Simulation summary

Crystal  Space group  System  Method  Remark  Result  expt.
ZnAl$_{10}$O$_{16}$  Cm  point defect Va$_{O}^{×}$, O-rich growth conditions  r²SCAN  -  defect formation energy 5.40 eV  -
HfZrCuSi4  Cmcm  (111) surface  r²SCAN  -  work function 4.26 eV  -
SrSi6N8  Imm2  -  G₀W₀@r2SCAN  -  calculated band gap by G0W0 5.24 eV  band gap = 3.6 eV (powder, diffuse reflectance edge)
Hf$_{4}$NbN$_{5}$  R3m  (01-12) slab  r²SCAN  -  surface energy 2.04 J/m²  -
manganese(II) nitrate  Pa-3  -  r2SCAN+rVV10  -  energy of formation -0.73 eV per atom  Mn(NO3)2 (phase not stated): formation enthalpy = -134.9 kcal/mol (298 K)
Hf3SnO8  P1  -  r²SCAN  -  share of the equilibrium shape on its main form of face 23 %; flatness of the equilibrium shape 1.15  -
LaMnNi$_{4}$  P-6m2  -  r²SCAN  -  density 8.06 g/cm³; energy above competing phases 47 meV/atom; cohesive energy 4.52 eV/atom; states at Fermi level 0.75 per eV per atom  -
rock-salt CaTe  Fm-3m  -  HSE06+D3  -  volume 30.4 Å³ per atom  volume = 31.93 Å³/atom (diffraction)
ordered CdTe$_{0.75}$Se$_{0.25}$  I-42m  -  r²SCAN  -  energy of formation -0.61 eV per atom  -
Sc$_{2}$RuHg  P4/mmm  point defect Va$_{Sc}^{×}$, Sc-rich growth conditions  r²SCAN  -  defect formation energy 3.14 eV  -
Sc$_{5}$HfN$_{5}$  C2/m  -  HSE06  -  calculated band gap 0.00 eV  -
YSiTe$_{3}$  P2$_{1}$/m  -  r2SCAN+rVV10  -  volume 31.2 Å³ per atom  -
tin(II) monofluorophosphate  P2$_{1}$/c  (010) slab  r2SCAN+rVV10  -  surface energy 0.18 J/m²  -
Ir$_{2}$ZrSi  Cmcm  (112) slab  the study of adsorption in HSE06+D4 (starting from r2SCAN's structures)  -  adsorption energy of H by HSE06+D4 -1.10 eV  -
ScIn$_{2}$  Cmmm  (110) slab  r2SCAN+rVV10  -  work function 4.32 eV  -
Zn5Te4Se  P3m1  interstitial Al  r2SCAN+rVV10  with one Zn atom pushed out of its site, may include the filling of a band, with the framework broken  binding energy of one added Al atom -2.78 eV  -
La$_{2}$RhSi  R3m  -  r2SCAN+rVV10  -  density 5.84 g/cm³; energy above competing phases 88 meV/atom; cohesive energy 5.52 eV/atom  -
BiV47N24  Cm  -  r²SCAN  -  volume 10.5 Å³ per atom  -
Rb3(SeH)Se  P21/c  -  r2SCAN+rVV10  -  energy of formation -1.01 eV per atom  -
strontium orthoborate  C2/m  site: Sr1  r2SCAN+U ΔSCF, scaled to measurement  -  energy of Eu²⁺'s lowest 4f-5d absorption 2.08 eV  -
Mn$_{3}$Al$_{2}$Ge  Cmmm  -  r²SCAN  -  shear modulus 78 GPa; Young's modulus 188 GPa  -
La$_{16}$Bi$_{15}$ScO$_{48}$  R3  -  B3LYP  with spin-orbit coupling  energy above competing phases 110 meV/atom  -
ordered Ga$_{0.75}$Al$_{0.25}$N  Pm  -  r²SCAN  -  shear modulus 118 GPa; Young's modulus 296 GPa  -
IrGe  Pnma  -  r²SCAN  -  mean surface energy of the equilibrium shape 1.617 J/m²; share of the equilibrium shape on its main form of face 36 %; flatness of the equilibrium shape 1.12; elongation of the equilibrium shape 1.13; sphericity of the equilibrium shape 0.93; formation energy of a 5 nm particle -0.132 eV per atom  -